Computed values

tetrataenite (NiFe) by GGA-PBEsol => D(E) averaged from about 0.2 eV below to about 0.2 eV above EF 0.642 states/eV per atom, mean Fermi velocity ⟨vF⟩ 4.632 10⁵ m/s, spin polarization near EF -42.68 %, highest spin magnetic moment among all atomic sites 2.647 Bohr magnetons; vs measured: Fe0.5Ni0.5 (alloy, Fm-3m): ordered moment = 2.6 μB (for Fe, neutron diffraction and magnetometry)
Ba2Sn2HfZr3O12 in Cm by PBE0@PBE => calculated electronic band gap 4.9 eV
LaBa2TaO6 in C2/m by GGA-PBEsol => shortest interatomic distance 2.002 angstrom
ordered WS0.5Se1.5 in Pmn21, freestanding sheet, 1 layer by HSE06@PBE (remark: doubtful) => IP 5.6 eV
TiTaAl4 in Amm2 by MACE-MPA-0 (machine-learned potential) => incompressibility 145 GPa
AuCu3-type ScIn3 in Pm-3m, (111)-oriented surface, 10.3 Å film by WC (remark: doubtful: it includes the strain energy of another functional's geometry) => specific surface energy 0.7 J/m²
AuCuIn2O4 in C2/m, (010)-oriented surface, 6.6 Å film by PBE+D3(BJ) (remark: doubtful: it includes the strain energy of another functional's geometry) => specific surface energy 1.1 J/m²
Al2AsN in Cm, (010)-oriented surface, 3.6 Å film by LDA => EA 3.3 eV
BiSbSeTe2, freestanding sheet by PBE+rVV10L => EA 4.6 eV
ordered Mg0.2Zn0.8O in R3m, aluminum on the zinc site (AlZn) (site 3 of 4), 1 in 12 by GGA-PBE => calculated largest energy gap near the Fermi level 0.750 eV, calculated HOMO-LUMO energy gap ΔEHL 0.000 eV; vs measured: Mg0.2Zn0.8O (wurtzite, P63mc): band gap = 3.58 eV (film, 300 K, UV-Vis transmittance and reflectance)
anti-ThCr2Si2-type La2BiO2 by r²SCAN => lattice parameter along the a axis 4.073 angstrom, c 14.21 angstrom; vs measured: a = 4.084 Å (powder)
YLuO3 in R3c by GGA-PBEsol => me* 0.44 m0
NbW3Se8 in P-6m2, neutral tungsten on the selenium site (WSe) (site 2 of 4), 36-atom cell by rVV10 => D(E) averaged from about 0.4 eV below to about 0.4 eV above EF 0.342 states/eV per atom
Ba2Mg3Zr2Co2 in P2/m by PET-OMat-S (machine-learned potential) => average volume per atom 25 Å^3/atom
ordered WSe1.75Te0.25 in P3m1, antimony on the selenium site (SbSe) (site 2 of 7), 1 in 28 by r²SCAN (remark: doubtful: it includes the strain energy of another functional's geometry) => substitution energy E_sub 2.3 eV
Cs2PdCl4 in P4/mmm by HSE06@PBE => calculated largest energy gap near the Fermi level 3.392 eV, calculated HOMO-LUMO energy gap ΔEHL 3.392 eV